First-principles data

According to PBE0, Ga$_{2}$In$_{2}$P$_{3}$Sb [#38] (Pm order) (remark: doubtful: it includes the strain energy of another functional's geometry) has an energy relative to the Amm2 order of 3.131 meV/atom.
According to LDA, a sheet of Br$_{2}$Cd has an electron affinity of 4.1 eV.
At the PBE+D3 level, AlAsGaSb [#156] shows an elastic constant C33 of 126.7 GPa, an elastic constant C44 of 26.74 GPa, a Poisson's ratio (Hill average) of 0.256, a Vickers hardness (empirical estimate) of 5.127 GPa, a longitudinal speed of sound in a polycrystal of 4.756 km/s and a transverse speed of sound in a polycrystal of 2.722 km/s.
At the GGA-PBEsol level, Cu$_{3}$Ni [#221] shows a volume of 11 Å³ per atom.
According to GGA-PBEsol, Cu$_{2}$PS$_{2}$Sc [#139] (-2% uniaxial strain along [100]) has a lattice constant c of 15.88 Å, a density of 4.197 g/cm³, a mean distance to the nearest neighbour of 2.384 Å, a shortest distance from S to its first shell of neighbours of 2.286 Å and a longest distance from S to its first shell of neighbours of 2.588 Å.
According to LDA, Pb$_{2}$SeTe$_{4}$Zn$_{3}$ [#44] has a volume of 32 Å³ per atom.
According to GGA-PBEsol, Na6CS [P-6m2] (on the lattice of Na6CSe) has a computed band gap of 0.0 eV.
At the GGA-PBEsol level, Hg$_{4}$Sb [#166] shows a density of states within about 0.2 eV of the Fermi level of 0.370 states/eV per atom.
At the SevenNet-0 (machine-learned potential) level, BiNbO$_{6}$Sr$_{2}$ [#25] shows a lowest optical phonon at the zone centre (negative if imaginary) of -84.66 cm⁻¹.
At the revTPSS level, Mn$_{3}$Sn$_{2}$Ti$_{3}$ [#187] (remark: doubtful) shows a computed band gap of 0.0 eV.
According to GGA-PBEsol, As$_{2}$MnO$_{4}$ [#135] (remark: not the ground state) has a density of 4.238 g/cm³, a mean distance to the nearest neighbour of 1.843 Å, a lattice constant a of 8.548 Å, a lattice constant c of 5.766 Å and a mean distance from the Mn site to its 6 nearest neighbours of 2.134 Å.
At the GGA-PBE level, Mg3HgO4 [Cmmm] (-2.25% biaxial strain in the (100) plane) shows a volume of 11 Å³ per atom.
According to PBE+U, CoCsO$_{4}$P [#4] has a net magnetic moment of 0.0 μB per atom.
At the GGA-PBE level, Pb3Ti2SnO9 [Pm] (-0.8% uniaxial strain along [010]) (remark: doubtful) shows a mean electron effective mass of 1.55 electron masses.
At the PET-OMat-S (machine-learned potential) level, BiGeScTe$_{4}$ [#66] shows a volume of 32 Å³ per atom.
At the GGA-PBE level, Al$_{2}$Ge$_{2}$Pd [#164] (remark: doubtful: it includes the strain energy of another functional's geometry) shows a formation energy of -0.1 eV per atom.
According to HSE, TaNbO5 [Pmm2] has a computed smallest direct gap of 3.976 eV.
According to BLYP, HfO$_{4}$V [#59] (at 8 GPa) has a volume of 10 Å³ per atom.
Measurements on Bi2Te3 (R-3m) find a smallest direct gap of 0.18 eV. According to PBE+D3(BJ), Bi$_{2}$Te$_{3}$ [#166] has a computed smallest direct gap of 0.235 eV.
At the GFN1-xTB (tight binding) level, SiGe [Cm] shows an energy relative to the Pmma order of 2.946 meV/atom.
At the GGA-PBE level, AlIn$_{2}$NSb$_{2}$ [#12] shows a formation energy of 0.2 eV per atom.
At the HSE06@PBE level, Sn2SbS2Br3 [Cmc21] (on the lattice of Sn2SbS2I3) shows a computed band gap of 1.4 eV.
Measurements on AlGa2N3 (alloy, P63mc) find a band gap of 4.09 eV (film, photoluminescence peak). At the GW (G0W0@PBE) level, AlGa$_{2}$N$_{3}$ [#9] shows a computed smallest direct gap of 3.840 eV.
At the GGA-PBEsol level, FeSbI [Pmn21] (remark: without LO-TO splitting) shows a highest zone-center phonon frequency of 264 cm⁻¹.